First-principles data

Within r2SCAN+rVV10, RuO2 (space group P42/mnm) is found to have a computed energy gap of 0.00 eV. As measured, it has a band gap of 0 eV (a metal, no gap). CsCl-type AuCs was studied in HSEsol, where its computed energy gap equals 1.05 eV. When it is measured, the optical gap is 2.6 eV (CsCl type, 298 K). YAB (Al$_{3}$B$_{4}$O$_{12}$Y) (space group No. 155) was studied in r2SCAN0, where its computed energy gap equals 8.62 eV. Experimentally, it has an optical gap of 7.5 eV (ultraviolet transmission cutoff). Within r2SCAN meta-GGA, orthorhombic BiPS$_{4}$ (space group No. 73) is found to have a computed energy gap of 1.84 eV. cotunnite (PbCl2) (space group Pnma) was studied in PBE0, where its computed energy gap equals 5.50 eV. In experiments on it, the band gap is 4.86 eV (probably a direct gap, at an unstated temperature, from optical spectra, on microcrystals embedded in NaCl). lacunar spinel GaSe$_{8}$V$_{4}$ (space group No. 216) was studied in revPBE+D3, where its computed energy gap equals 0.00 eV. As measured, GaSe8V4 (F-43m) has a band gap of 0.17 eV (cubic lacunar spinel, single crystal, 300 K, infrared reflectivity). monoclinic S$_{3}$Ti (space group No. 11) (structure from r2SCAN with the rVV10 vdW correction) was studied in TASK, where its computed energy gap equals 0.73 eV. As measured, it has a band gap of 1.3 eV. Bi3(TeO6)(BO3) (space group P63) was studied in B3LYP, where its computed energy gap equals 4.51 eV. Within G0W0 from PBE, corundum-type Mg$_{4}$O$_{9}$Ta$_{2}$ (with r2SCAN cell and atomic positions) is found to have a computed energy gap of 6.67 eV. cubic HLi (space group No. 225) (with r2SCAN cell and atomic positions) was studied in r2SCAN0, where its computed energy gap equals 5.09 eV. Within r2SCANh, monoclinic Cr$_{2}$K$_{3}$P$_{3}$S$_{12}$ (space group No. 14) (structure from r2SCAN with the rVV10 vdW correction) is found to have a computed energy gap of 2.97 eV. rhombohedral BiTe$_{2}$Tl (space group No. 166) (structure from r2SCAN with the rVV10 vdW correction) was studied in LC-ωPBE, where its computed energy gap equals 4.11 eV.